Computed values

H2 I4 La1 Y1 [C2/m] by r²SCAN+D3(BJ) => heat of formation -1.6 eV/atom
C22H24S2 [P-1] by r²SCAN+rVV10 (remark: doubtful: the result may owe much to the strain of another method's geometry) => hole effective mass (harmonic mean over directions) 4.087 m_0
Fe6In2N [Fm-3m] by PBEsol+SOC => largest single-site spin moment (m_max) 1.733 μB, largest absolute orbital contribution to an atom's magnetic moment 0.071 μB
Co3 Cu1 Ta1 Ti1 [R3m] by AM05 => mean density of states in a window of roughly ±0.2 eV centred on EF 1.264 states/eV per atom
Co2 Pd1 Sc4 Zn1 [R-3m], ↑↓↑↓ spin stacking of (10-10) planes by vdW-DF2 (remark: doubtful: it includes the strain energy of another functional's geometry) => energy difference ΔE relative to the calculation started from ferromagnetic (FM) order -6.92 meV per Co atom
ordered PbMgS0.5Se1.5 [P3m1] by HSE06 => heat of formation -0.9 eV/atom
MgCdTe2 [Amm2] by r²SCAN => photon energy at which the absorption coefficient reaches 10 μm⁻¹ 2.883 eV, power reflection coefficient at 589 nm 23.20 %, 589 nm refractive index 2.851, optical constant k at λ = 589 nm 0.135, 193 nm refractive index 1.687, optical constant k at λ = 193 nm 2.501
K1 Ni2 S2 [I4/mmm] by HSE06 (remark: doubtful: it relaxed to a cell whose proportions differ from the given one's by over 8%) => calculated Eg 0.0 eV; vs experiment: band gap 0 eV (a metal, no gap)
YP5 [P21/m] by AM05 (remark: doubtful: the gap is so narrow that the bands may be crossed or inverted) => calculated minimum vertical band gap 0.744 eV
GdFeO3-type LaTiO3 by optB88-vdW => mean density of states in a window of roughly ±0.4 eV centred on EF 0.493 states/eV per atom
Ag2 Ga2 S5 Zn1 [Cm] by PBEsol => average electron effective mass 0.13 m_0
ordered GaSn0.5Ge0.5SbTe4 [Pm] by r²SCAN+rVV10 => calculated Eg 0.0 eV
Ge2 W1 [P6222] by r²SCAN => heat of formation 0.2 eV/atom
Ag1 Fe2 Mg3 [P4/mmm] by HSE06 (remark: doubtful) => heat of formation 0.1 eV/atom
F6 Fe1 K1 [R-3] by PBEsol+SOC (remark: doubtful) => hole effective mass (harmonic mean over directions) 4.847 m_0
Al1 As1 O4 [C2221], -2% equibiaxial strain in (001) by HSE06 => calculated minimum vertical band gap 6.233 eV, hole effective mass (harmonic mean over directions) 2.676 m_0